Ge6SiC3 in R3m / LAK / density of states within about 0.2 eV of the Fermi level 0.264 states/eV per atom
TiSTe in P-6m2 / LDA / density of states within about 0.2 eV of the Fermi level 0.825 states/eV per atom / largest spin moment on one atom 0.042 μB
WTiGe2Si2 in C2 / rSCAN / density of states within about 0.2 eV of the Fermi level 0.310 states/eV per atom
IrRhPt6 in P-6m2, -3.6% biaxial strain in the (0001) plane / r²SCAN / density of states within about 0.2 eV of the Fermi level 1.391 states/eV per atom / energy relative to the unstrained cell 71.97 meV/atom / mean in-plane stress, positive in tension -23.96 GPa
Laves phase Bi2Rb, lattice fixed to that of CsBi2 / GGA-PBE (remark: doubtful) / density of states within about 0.2 eV of the Fermi level 0.679 states/eV per atom
rutile VO2 in P42/mnm / vdW-DF2 / density of states within about 0.2 eV of the Fermi level 0.469 states/eV per atom / spin polarisation near the Fermi level 97.85 % / largest spin moment on one atom 1.016 μB
Mn3FePd3Ni in Imm2, +3% uniaxial strain along [100] / r²SCAN (remark: not the ground state) / density of states within about 0.2 eV of the Fermi level 0.512 states/eV per atom / spin polarisation near the Fermi level -49.05 % / largest spin moment on one atom 3.974 μB
NiCo2Ru in P3m1 / r²SCAN / density of states within about 0.2 eV of the Fermi level 1.031 states/eV per atom / mean Fermi velocity 2.916 10⁵ m/s / spin polarisation near the Fermi level -27.38 % / largest spin moment on one atom 1.982 μB
NiPdPtRu3 in Pmm2, lattice fixed to that of Fe3PtPdNi / revPBE / density of states within about 0.2 eV of the Fermi level 1.380 states/eV per atom
VLaN2Br2 in Pmm2 / GGA-PBEsol (remark: doubtful) / density of states within about 0.2 eV of the Fermi level 0.159 states/eV per atom
CrGeSeTe in R3m / GGA-PBEsol / density of states within about 0.2 eV of the Fermi level 0.342 states/eV per atom / mean Fermi velocity 6.663 10⁵ m/s / spin polarisation near the Fermi level 98.92 % / largest spin moment on one atom 3.561 μB
Mn2SeTe in P-6m2 / BLYP (remark: doubtful) / density of states within about 0.2 eV of the Fermi level 0.110 states/eV per atom
Rb4Sb3Br3 in Cm / GGA-PBEsol (remark: doubtful) / density of states within about 0.2 eV of the Fermi level 0.277 states/eV per atom
cubic Laves phase Ir2Sr, biaxially strained by -1% in the (001) plane / PW91 / density of states within about 0.2 eV of the Fermi level 1.090 states/eV per atom / energy relative to the unstrained cell 2.065 meV/atom / mean in-plane stress, positive in tension -1.806 GPa
MoMnBa2O6 in Fm-3m, under an applied pressure of 4 GPa / GGA-PBE / density of states within about 0.2 eV of the Fermi level 0.334 states/eV per atom / spin polarisation near the Fermi level 16.61 % / largest spin moment on one atom 3.572 μB; vs experiment: MoMnBa2O6 (cubic rock-salt-ordered double perovskite, Fm-3m) at ambient pressure: ordered moment = 4.04 μB (powder, for Mn, neutron diffraction)
Al2GaSr2Ge in Pmm2, biaxially strained by -0.75% in the (100) plane / GGA-PBEsol / density of states within about 0.2 eV of the Fermi level 0.361 states/eV per atom / energy relative to the unstrained cell 1.108 meV/atom / mean in-plane stress, positive in tension -0.801 GPa
Co6TaTi in P4/mmm, +2.25% [110]/[001] shear strain / GGA-PBEsol / density of states within about 0.2 eV of the Fermi level 1.074 states/eV per atom
Ni in Fm-3m, +1.5% biaxial strain in the (001) plane, other dimensions held / GGA-PBE / density of states within about 0.2 eV of the Fermi level 1.751 states/eV per atom / mean Fermi velocity 2.717 10⁵ m/s / spin polarisation near the Fermi level -80.11 % / largest spin moment on one atom 0.675 μB / energy relative to the unstrained cell 6.060 meV/atom / mean in-plane stress, positive in tension 5.977 GPa; vs experiment: unstrained Ni (fcc, Fm-3m): ordered moment = 0.6 μB (for Ni, 0 K, neutron diffraction)
Ag2AuIr in Pmm2 / LDA / density of states within about 0.2 eV of the Fermi level 0.740 states/eV per atom
Si3CGe2 in Imm2, +1.5% biaxial strain in the (001) plane / PBE+SOC / density of states within about 0.2 eV of the Fermi level 0.074 states/eV per atom
NbWCo4 in F-43m / r²SCAN / density of states within about 0.2 eV of the Fermi level 0.907 states/eV per atom / spin polarisation near the Fermi level 5.07 % / largest spin moment on one atom 1.713 μB
ε-SnCu3 in Pmmn, (001)-plane biaxial strain: +2.4%, cell clamped out of plane / GGA-PBEsol / density of states within about 0.2 eV of the Fermi level 0.271 states/eV per atom / energy relative to the unstrained cell 12.77 meV/atom / mean in-plane stress, positive in tension 6.144 GPa
SnTaS3Te in P3m1 / r²SCAN / density of states within about 0.2 eV of the Fermi level 0.457 states/eV per atom
MnSiSb2 in P3m1 / r²SCAN / density of states within about 0.2 eV of the Fermi level 0.378 states/eV per atom / mean Fermi velocity 5.116 10⁵ m/s / spin polarisation near the Fermi level -29.43 % / largest spin moment on one atom 3.794 μB
AgCsF3 perovskite, biaxially strained by +4.5% in the (001) plane / GGA-PBE / density of states within about 0.2 eV of the Fermi level 0.191 states/eV per atom / mean in-plane stress, positive in tension 1.123 GPa
GaAuSeTe in P4mm / r²SCAN / density of states within about 0.2 eV of the Fermi level 0.435 states/eV per atom / mean Fermi velocity 7.204 10⁵ m/s
IrRu3 in Pmm2, biaxially strained by +0.75% in the (010) plane / GGA-PBEsol / density of states within about 0.2 eV of the Fermi level 0.794 states/eV per atom / mean Fermi velocity 5.889 10⁵ m/s / energy relative to the unstrained cell 3.478 meV/atom / mean in-plane stress, positive in tension 5.482 GPa
TiTaTe4 in P-3m1, -3% uniaxial strain along [11-20] / PBE+D3(BJ) / density of states within about 0.2 eV of the Fermi level 0.609 states/eV per atom / energy relative to the unstrained cell 6.883 meV/atom / uniaxial stress, positive in tension -2.724 GPa
Nb4BPTe2 in P-3m1, (0001)-plane biaxial strain: +1.5%, cell clamped out of plane / GGA-PBE / density of states within about 0.2 eV of the Fermi level 0.581 states/eV per atom / mean in-plane stress, positive in tension 3.923 GPa
epsilon1-Cu3Ge in Pmmn, +3.6% shear strain between [001] and [100] / GGA-PBEsol / density of states within about 0.2 eV of the Fermi level 0.273 states/eV per atom / energy relative to the unstrained cell 2.781 meV/atom / shear stress 1.914 GPa
InBNAs in P3m1 / r2SCAN+rVV10 / density of states within about 0.2 eV of the Fermi level 0.346 states/eV per atom
Ru2B3 in P63/mmc / LDA / density of states within about 0.2 eV of the Fermi level 0.199 states/eV per atom